ordered Mg0.6Zn0.2Cd0.2 (Imm2), external pressure of 1 GPa; HSE06; calculated energy gap: 0.00 eV
Ta2W2MoN5 (P3m1); HSE06; calculated energy gap: 0.00 eV
La6SnSiC2 (Fm-3m); HISS; calculated energy gap: 0.00 eV
Li2AlBS4 (I-4); HSE06; calculated energy gap: 4.06 eV
Cu1 Fe1 S1 (P4/nmm); PBEsol+DMFT; calculated energy gap: 0.00 eV
CsCl-type cobalt monosilicide (Pm-3m), +2.25% [001]/[110] shear strain; HSE06; calculated energy gap: 0.00 eV
Ga1 N3 Sc2 (I4/mmm), +2% biaxial strain parallel to (001); GGA-PBEsol; calculated energy gap: 0.37 eV
PdAuIn2 (P4/mmm), on the lattice of PdNiIn2; HISS; calculated energy gap: 0.00 eV
Ag1 Cl6 Cs2 Sc1 (Fm-3m); WC; calculated energy gap: 3.23 eV
Ge2 Pb1 Sn1 (Pmc21), +0.8% biaxial strain parallel to (001); HSE06; calculated energy gap: 0.00 eV
Cs2 In1 O4 Tl1 (P2/m); HSE06; calculated energy gap: 2.49 eV
C2 Cr1 N4 Nb4 V1 (Cm), -3% biaxial strain parallel to (100); optB88-vdW; calculated energy gap: 0.00 eV
N2 V3 (R-3c), using the Nb3N2 cell parameters; LDA; calculated energy gap: 0.00 eV
trirubidium phosphide (P63/mmc); HSE06; calculated energy gap: 0.44 eV
strontium tin oxide (Cmcm); WC; calculated energy gap: 2.41 eV; vs lab value: SrSnO3 (Pnma): band gap 3.9 eV (powder, 295 K, UV-Vis-NIR reflectance)
Cd5 Mg1 S2 Te4 (P3m1), external pressure of 6 GPa; evGW0@PBEsol; calculated energy gap: 1.01 eV